Computed values

## AlNbO4 in I41md
DFT (PBEsol) results
mean atomic volume: 10.3 Å^3/atom

## wurtz-kesterite copper zinc silicon sulfide, +1.5% biaxial strain in the (001) plane
PET-MAD-S 1.6+D3(BJ) (machine-learned potential) results
mean atomic volume: 17.9 Å^3/atom
measured: unstrained Cu2ZnSiS4 (Pmn21): volume 18.26 Å³/atom (296 K, diffraction)

## CaMgSn2O6 in R3
DFT (PBEsol) results
mean atomic volume: 12.3 Å^3/atom

## Zn2Ga3AlO8 in R-3m, +1.5% biaxial strain in the (0001) plane
DFT (PBEsol) results
mean atomic volume: 10.3 Å^3/atom

## Mg2HgZnSe4 in R3m
DFT-LDA results
mean atomic volume: 25.1 Å^3/atom

## NaAlSe2 in C2/c, -0.8% biaxial strain in the (001) plane
DFT (PBEsol) results
mean atomic volume: 23.8 Å^3/atom

## BaSrMg in Imma
LAK results
mean atomic volume: 48.7 Å^3/atom

## calcium nitride chloride in P6_3/mmc
DFT (PBEsol) results
mean atomic volume: 18.6 Å^3/atom

## Nb3CuAu2Zn6 in Cmmm
r2SCAN+SOC results
mean atomic volume: 15.2 Å^3/atom

## Re3Si4 in I4/mmm
r2SCAN meta-GGA results
mean atomic volume: 13.0 Å^3/atom

## InGa2P3 in I-4m2, at 4 GPa
r2SCAN meta-GGA results
mean atomic volume: 21.0 Å^3/atom

## SrO3 in Aea2
vdW-DF3-opt2 results
mean atomic volume: 14.2 Å^3/atom